Sc₄Ir₂Zn [R3̄m, no. 166]
functional: PET-OMat-S (machine-learned potential)
Hill shear modulus: 31.83 GPa
Hill-averaged Young's modulus: 86.84 GPa
ν_VRH: 0.364
polycrystalline longitudinal sound velocity: 4.388 km/s
S-wave velocity of the polycrystalline material: 2.029 km/s
θD from the mean sound velocity: 253.6 K

HfGe [Immm, no. 71]
functional: r2SCAN
S-wave velocity of the polycrystalline material: 2.342 km/s
θD from the mean sound velocity: 291.9 K

ordered Sc₀.₂₅Ga₀.₅Al₀.₂₅N [Pmm2, no. 25]
functional: HSE06
volume per atom: 11.8 Å³/atom

Ba2Zn2As2O [I4/mmm]
functional: LDA
DOS within ~0.2 eV of EF: 0.232 states/eV per atom

CN [Pnnm, no. 58], at 4 gigapascals
functional: r2SCAN
volume per atom: 6.1 Å³/atom

NaCuMnSe2 [Cm], -1.6% biaxial strain in the (001) plane
functional: PBEsol
net spin moment: 0.00 μ_B/atom

Y₂S₂Te [I4/mmm, no. 139]
functional: PET-OMAD-S (machine-learned potential)
volume per atom: 26.0 Å³/atom

C₁₀H₁₄N₄NiO₁₀ [P1̄, no. 2]
functional: rVV10
lattice parameter a: 6.503 Å
lattice constant b: 7.461 Å
lattice constant c: 8.399 Å
D_calc: 1.854 g cm⁻³
mean nearest-neighbour distance: 1.159 Å
distance from carbon to the closest atom in its first coordination shell: 1.088 Å
measured: a = 6.289, b = 8.31, c = 8.462 Å (296 K, X-ray diffraction, on the paper's own axes)

MnAl [Pm3̄m, no. 221], -1.5% axial strain in the [111] direction
functional: PBEsol+DMFT
largest paramagnetic-state d-shell local moment at long times: 1.941 μB
maximum equal-time d-shell moment: 2.553 μB
mass enhancement factor: 4.262

SrNbNO2 [Ima2], at 10 GPa
functional: HSE06
calculated band gap: 2.35 eV
measured: SrNbNO2 (alloy, I4/mcm) at ambient pressure: band gap = 1.9 eV (optical absorption edge)

Hg₂PbSiP₄ [I4̄, no. 82]
functional: PBEsol
lowest Γ-point phonon frequency excluding acoustic modes (imaginary reported as negative): 35.70 1/cm

SbPOCl₈ [Pnma, no. 62], at 0.5 gigapascals
functional: HSE06+D3(BJ)
remark: without LO-TO splitting
highest optical phonon frequency at Γ: 1175 1/cm

ordered KInS₁.₅Te₀.₅ [C2, no. 5], +1% biaxial strain parallel to (010)
functional: PET-OMat-S (machine-learned potential)
volume per atom: 33.9 Å³/atom

CuAg [Pmma, no. 51]
functional: LDA
reflectivity R(λ = 589 nm): 75.28 %
n(589 nm): 0.985
optical extinction coefficient at a wavelength of 589 nm: 3.464
n(193 nm): 0.971
optical extinction coefficient at a wavelength of 193 nm: 1.433

CSe2 [P42/mnm], at 0.5 GPa, started as P41212
functional: G0W0+BSE
binding energy Eb of the lowest-energy direct exciton: 1.590 eV

ordered Tl₂CSe₀.₅S₂.₅ [C2, no. 5]
functional: r2SCAN
volume per atom: 26.1 Å³/atom